InGaAlP<sub>3</sub> [P3m1, trigonal] | PET-OMat-S (machine-learned potential) | volume: 23 Å3/atom
NaCl-type RbBr | SevenNet-l3i5 (machine-learned potential) | volume: 44 Å3/atom [experimental value: volume 40.65 Å³/atom (diffraction)]
Zn5SSe2Te2 [R3m] | PBE | volume: 25 Å3/atom
K<sub>4</sub>SeS [P4/mmm, tetragonal] | LDA | volume: 33 Å3/atom
SnPbZrTiO<sub>6</sub> [R3m, rhombohedral] | PBEsol | volume: 13 Å3/atom
Zn<sub>4</sub>Se<sub>3</sub>S [Cm, monoclinic] | SevenNet-0 (machine-learned potential) | volume: 23 Å3/atom
CuPt-ordered GaAlAs<sub>2</sub> | PET-OMAD-S+D3(BJ) (machine-learned potential) | volume: 22 Å3/atom
Co [Fd-3m, cubic] | MACE-MPA-0 (machine-learned potential) | volume: 12 Å3/atom [experimental value: Co (Fm-3m): volume 11.13 Å³/atom (diffraction)]
CaCuP [P6<sub>3</sub>/mmc, hexagonal] | PET-MAD-S 1.6 (machine-learned potential) | volume: 18 Å3/atom
GeS<sub>2</sub> [P3<sub>2</sub>21, trigonal] | PBEsol | volume: 22 Å3/atom [experimental value: GeS2 (I-42d): volume 22.88 Å³/atom (diffraction)]
Na<sub>2</sub>TeO<sub>3</sub> [Pma2, orthorhombic] | r²SCAN | volume: 16 Å3/atom [experimental value: Na2TeO3 (P21/c): volume 14.67 Å³/atom (diffraction)]
WC-type NbN | LDA | volume: 10 Å3/atom [experimental value: volume 10.44 Å³/atom (diffraction)]
Li<sub>2</sub>CaTa<sub>2</sub>O<sub>7</sub> [I4/mmm, tetragonal] | MACE-MPA-0 (machine-learned potential) | volume: 12 Å3/atom
hexagonal Pd<sub>2</sub>As | r²SCAN | volume: 16 Å3/atom [experimental value: Pd2As (Cmc21): volume 14.98 Å³/atom (diffraction)]
anti-CdI2-type Ti<sub>2</sub>O [P-3m1, trigonal] | PBE | volume: 12 Å3/atom
In<sub>4</sub>GaSb<sub>2</sub>As<sub>3</sub> [Cm, monoclinic] | r²SCAN | volume: 30 Å3/atom
B1 YbTe | r²SCAN | volume: 31 Å3/atom [experimental value: volume 32.25 Å³/atom (diffraction)]
Pt3S2Se4 [C2/m] | PET-OMAD-S+D3(BJ) (machine-learned potential) | volume: 18 Å3/atom
beta-GaAlO<sub>3</sub> | PBEsol | volume: 10 Å3/atom
RuB2-type OsB<sub>2</sub> | PET-OMAD-S (machine-learned potential) | volume: 9 Å3/atom [experimental value: volume 9.14 Å³/atom (diffraction)]
SiSn [Pm, monoclinic] | PBEsol | volume: 28 Å3/atom
Cd<sub>4</sub>ZnHgSSe<sub>5</sub> [P1, triclinic] | PET-OMat-S+D3(BJ) (machine-learned potential) | volume: 27 Å3/atom
CaZn<sub>4</sub>Cu [Cmmm, orthorhombic] | MACE-MPA-0 (machine-learned potential) | volume: 17 Å3/atom
Hf<sub>3</sub>ZrO<sub>8</sub> [Amm2, orthorhombic] | AM05 | volume: 11 Å3/atom